With r²SCAN, we obtain for a Cl_Br center (next to 1 Ca and 2 Pb) in a sheet of PbCa2Br6 (1 in 18) a substitution energy E_sub of -0.3 eV.
Calculations on Ta3Cr (P4/mmm) with MACE-MPA-0 (machine-learned potential) yield an elastic constant C44 of 59.06 GPa, a Voigt-Reuss-Hill Poisson ratio ν_VRH of 0.368, a longitudinal acoustic velocity (polycrystalline average) of 4.620 km s⁻¹, a transverse wave speed c_T in a polycrystalline solid of 2.113 km s⁻¹ and a Debye temperature Θ_D from the average sound velocity of 278.2 K.
Calculations on the VRb2Cl3F (100) surface (#71) (6.3 Å film) with HISS (remark: not the ground state) yield a maximum site-projected spin moment of 2.389 μ_B.
As measured, undoped PtS2 (P-3m1) has a band gap of 0.7 eV (powder, quoted from Hulliger). Calculations on a neutral V_Pt center in platinum disulfide (#227) (24-atom cell) with DD-r2SCANH (remark: doubtful: the cell, or its vacuum, may be too small for this result) yield a calculated largest E_g near the Fermi energy of 0.791 eV and a calculated E_LUMO − E_HOMO of 0.791 eV.
With GW (G0W0@r2SCAN), we obtain for the (100) surface of YWN3 (Ama2) (5.6 Å film) a calculated lowest direct bandgap of 3.359 eV.
Calculations on GaAlZnSiAs4 (#82) with TASK yield a conduction-band effective mass of 0.35 m_e.
Calculations on In3Ti2SnO6 (C2/m) with GGA-PBEsol yield a magnetization M of 0.1 μB/atom.
Calculations on Pd2ScMg2 (#164) with r²SCAN yield a unit-cell edge length a of 4.522 angstrom and a lattice parameter c of 5.496 angstrom.
Calculations on a Sb_Ge center in AlTa6Ge (#200) (1 in 4) with LDA yield a DOS near E_F (about ±0.4 eV) of 1.052 states/eV per atom.
Calculations on the Ni5Pt (110) surface (#123) (5.5 Å film) with r2SCAN+rVV10 yield a WF of 5.2 eV.
With LDA, we obtain for a two-dimensional structure of CdI2-type vanadium(II) bromide (#164) (1 layer) (remark: not the ground state) an IP of 4.6 eV.
With SevenNet-0 (machine-learned potential), we obtain for a neutral Ag_Mo center in AlAgMo3Nb3 (#146) (32-atom cell, from the pure elements) a formation energy of 1.2 eV.
With HSE, we obtain for a Ni_Cu center in BiCu4Ag (#216) (1 in 16) a DOS near E_F (about ±0.4 eV) of 0.232 states/eV per atom.
With r²SCAN, we obtain for a Pb_In center in InRuLa3 (#161) (1 in 6) a substitution energy E_sub of -0.5 eV.
With MACE-MPA-0+D3(BJ) (machine-learned potential), we obtain for In2SrBa2As3P (#8) a bulk modulus B_0 of 43 GPa.
With vdW-DF2, we obtain for an Au_Ag center (site 6 of 6) in CuAg2 (#156) (1 in 24) (remark: doubtful: it includes the strain energy of another functional's geometry) a substitution energy E_sub of -0.1 eV.